LAK predicts that Co₂PdSi₂ (P4/mbm) (remark: doubtful: it includes the strain energy of another functional's geometry) has an E_f of -0.2 eV per atom. r²SCAN predicts that Ca₂Nb₂Ni₁₁Pd (I4/mmm) has an E_f of -0.1 eV per atom. r²SCAN gives Cs₂CrOBr₅ (I4mm) an E_f of -1.5 eV per atom. r2SCAN+D3(BJ) gives SiS₂ (I4/mcm) an E_f of -0.8 eV per atom. Measurements on SiS2 (Ibam) find a formation enthalpy of -250.6 kJ/mol (298 K). GGA-PBEsol gives hexagonal Co₂Ge (P6₃/mmc) (remark: doubtful) an E_f of -0.1 eV per atom. HSE gives RbAg₂AuS₂ (C2/c) an E_f of -0.5 eV per atom. GGA-PBEsol gives Sc₃S₄ (C2/m) an E_f of -2.0 eV per atom. DFT-LDA predicts that HfZrSe₂Te₂ (P3̄m1) (remark: doubtful: it includes the strain energy of another functional's geometry) has an E_f of -1.1 eV per atom. DFT-LDA gives Mg4IrNiIn2 (P-6m2) an E_f of -0.3 eV per atom. GGA-PBEsol predicts that Co₃AgCu₄ (Pmm2) has an E_f of 0.2 eV per atom. PET-OMat-S+D3(BJ) (machine-learned potential) predicts that Sr₃ZnS₄ (P4/mmm) has an E_f of -1.8 eV per atom. r²SCAN gives Cu₄S₃ (I4₁/amd) an E_f of -0.1 eV per atom. DFT-LDA gives Na₂LiWO₃H₃ (R3) (remark: doubtful: it includes the strain energy of another functional's geometry) an E_f of -1.5 eV per atom. HSE predicts that Ti₄SnSe₆Te₄ (P3m1) (remark: doubtful: it includes the strain energy of another functional's geometry) has an E_f of -0.9 eV per atom. GGA-PBEsol predicts that Nb₂PtNi (P2₁/m) has an E_f of -0.4 eV per atom. HSE gives YCu (Cmcm) an E_f of -0.2 eV per atom. When YCu (Pm-3m) is measured, the formation enthalpy is -39 kJ/mol. MACE-MPA-0 (machine-learned potential) gives PtZnPb₂O₆ (R3) (R3 order with 47% unlike pairs) an E_f of -1.0 eV per atom. SevenNet-l3i5 (machine-learned potential) predicts that CuZrF6 (P-31c) has an E_f of -2.9 eV per atom. GGA-PBEsol predicts that Lu₂Ge₂Te₇ (C2/m) has an E_f of -0.4 eV per atom. GGA-PBEsol predicts that Ni₂Cu (P2/m) has an E_f of 0.0 eV per atom. PET-OMAD-S+D3(BJ) (machine-learned potential) predicts that Hg₆ZnCd₅Se₄Te₈ (Fmm2) has an E_f of -0.2 eV per atom. r²SCAN predicts that Ta4Ga3Al (Pmm2) has an E_f of -0.3 eV per atom. GGA-PBEsol gives Sc₂InS (R3m) an E_f of -1.2 eV per atom. MACE-MPA-0 (machine-learned potential) predicts that RuCu₃Al₄ (Cmmm) has an E_f of -0.4 eV per atom.